formula & symmetry & system & functional & calculated energy gap [eV] & experimental value \\
\hline
KNb3O8 & Cmcm & on the r2SCAN structure & QSGW & 5.74 & band gap = 3.7 eV (powder) \\
Sr2PbO4-type cadmium orthostannate & - & at the r2SCAN geometry & HSE06 & 2.05 & - \\
tetragonal bismuth chloride oxide & - & - & r²SCANh & 3.60 & band gap = 3.4 eV \\
monoclinic bismuth(III) oxide & - & at the r2SCAN geometry & PBE0 & 4.06 & band gap = 2.8 eV (approximate) \\
ScSI & #59 & structure relaxed with r2SCAN+rVV10 & mTASK & 2.76 & - \\
CdO & Fm-3m & - & r²SCANh & 0.83 & band gap = 0.8 eV (rock-salt, 298 K, indirect) \\
lithium metagermanate & #36 & - & HSE06+D3 & 5.85 & optical gap = 6.0 eV \\
Na2Mg(CO3)2 & R-3 & - & LAK & 5.40 & - \\